crystal; symmetry; system; theory; result; measured
rhombohedral Zr₇NbMo intermetallic; R3; (01-12) surface; DFT-r2SCAN; γ_surf 1.81 J/m²; -
L10 MnIr; P4/mmm; -; r2SCAN, from the Fermi surface; average plasma frequency 5.13 eV; -
monoclinic mercury nickel oxide Hg₂Ni₃O₈; C2/m; temperature: 300; r2SCAN+U; "largest principal value of the r2SCAN+U BTE lattice thermal conductivity tensor at room temperature 8.91 W m⁻¹ K⁻¹; average κL at room temperature without isotope scattering (r2SCAN+U, phonon BTE) 6.63 W m⁻¹ K⁻¹; r2SCAN+U BTE 4ph share of heat-carrying phonon scattering at room temperature 5.3 %; r2SCAN+U BTE phonon MFP at 50% thermal conductivity accumulation at room temperature 27.6 nm; r2SCAN+U phonon thermal conductivity in the a direction at room temperature from Boltzmann transport theory 5.53 W m⁻¹ K⁻¹; κ_lat,b (300 K, BTE, r²SCAN+U) 6.00 W m⁻¹ K⁻¹"; -
tetragonal magnesium gallium tin arsenide MgGa₂SnAs₄; I-42m; -; DFT-HSE06; calculated VBM–CBM gap 1.17 eV; -
rhombohedral zinc beryllium telluride ZnBe₄Te₅; R3m; temperature: 300; Boltzmann equation in PBEsol; "average lattice thermal conductivity at room temperature from the Boltzmann transport equation (PBEsol) 22.95 W m⁻¹ K⁻¹; lattice thermal conductivity along the least conductive direction at room temperature (BTE, PBEsol) 12.12 W m⁻¹ K⁻¹; lattice thermal conductivity anisotropy κ_max/κ_min at room temperature (PBEsol, BTE) 2.34; mean relative phonon linewidth at room temperature (BTE, PBEsol) 0.43 %; coherence fraction κC/κL at room temperature (PBEsol, BTE) 1.23 %"; -
orthorhombic Al₂HgSb₂Te; Imm2; -; DFT-HSE06; calculated smallest direct band-gap energy Eg,dir 1.47 eV; -
ThNi2Si2; I4/mmm; (112) surface, no spin; DFT-PBEsol; γ_surf 1.91 J/m²; -
tetragonal NiZnAl₄ intermetallic; P4/mmm; -; DFT-r2SCAN; heat of formation -0.19 eV atom⁻¹; -
tetragonal terbium molybdenum nitride TbMoN₃; I4₁; temperature: 300; DFT-r2SCAN; c-axis lattice thermal conductivity at room temperature from the Boltzmann transport equation with r2SCAN 1.55 W m⁻¹ K⁻¹; -
Hf2TiB4N; R-3m; -; DFT-r2SCAN; room-temperature resistivity 11.8 micro-ohm cm; -
trigonal As₂ClGa₂H₂I; P3m1; -; HSEsol; calculated VBM–CBM gap 1.30 eV; -
tetragonal calcium lanthanum carbide CaLaC₄; I4₁/amd; -; DFT-r2SCAN; compression modulus 81 GPa; -
tetragonal palladium technetium oxide PdTc₂O₈; P-4; -; DFT-HSE06; calculated smallest direct band-gap energy Eg,dir 2.71 eV; -
tetragonal scandium zirconium nitride ScZrN₂; P4/mmm; -; DFT-r2SCAN; "rigidity modulus 179 GPa; elastic modulus 431 GPa"; -
hexagonal iron cobalt silicide Fe₃Co₉Si₄; P6₃/mmc; -; DFT-r2SCAN; heat of formation -0.17 eV atom⁻¹; -
trigonal copper aluminum oxide Cu₂AlO₂; P-3m1; -; DFT-r2SCAN; "photon-energy span of the hyperbolic band 0.43 eV; chroma 22; L* 64; a* 4; yellowness (b*) 22; lowest of the three principal plasma energies 1.23 eV"; -
Te2O5; P21; temperature: 300; Boltzmann equation in PET-MAD, on a structure that the potential relaxed and DFT didn't; "average lattice thermal conductivity at room temperature from the Boltzmann transport equation with a machine-learned potential 5.77 W m⁻¹ K⁻¹; κL along the highest-κL direction (BTE, MLIP, 300 K) 8.46 W m⁻¹ K⁻¹; phonon thermal conductivity κph in the direction where it is lowest, from the Boltzmann equation with an ML potential at room temperature 2.29 W m⁻¹ K⁻¹; ratio of maximum to minimum directional lattice thermal conductivity at room temperature from the Boltzmann transport equation with a machine learning interatomic potential 3.69; mean phonon thermal conductivity κph at room temperature for isotopically pure material (Boltzmann transport, machine-learned force field) 5.84 W m⁻¹ K⁻¹; average phonon linewidth-to-frequency ratio at room temperature from the Boltzmann transport equation with a machine-learned interatomic potential 1.65 %"; -
tetragonal GeO₆Sn₂; P4₂/mnm; (110) surface; DFT-r2SCAN; ionization energy 7.80 eV; -
orthorhombic rubidium copper oxide RbCuO₂; Pmmm; -; r2SCAN+U; V/N 15.7 Å³ per atom; RbCuO2 (Cmcm): volume = 19.50 Å³/atom (diffraction)
orthorhombic CoSbTe; Pmn2₁; -; DFT-r2SCAN; heat of formation -0.18 eV atom⁻¹; -
monoclinic Si₂Te₃; C2/c; (100) surface; DFT-r2SCAN; γ_surf 0.04 J/m²; -
NaAsTeO6; P321; -; r2SCAN+rVV10; "crystallographic density Dx 5.42 g/cm³; E_hull (compound itself excluded from the hull) 69 meV per atom; atomisation energy per atom 4.02 eV atom⁻¹"; -
orthorhombic ordered Sn₀.₅Ge₀.₅O₂; Cmmm; non-spin-polarized; r2SCAN+U; crystallographic density Dx 6.62 g/cm³; -
MgBe7O8; P3m1; -; DFT-r2SCAN; compression modulus 203 GPa; -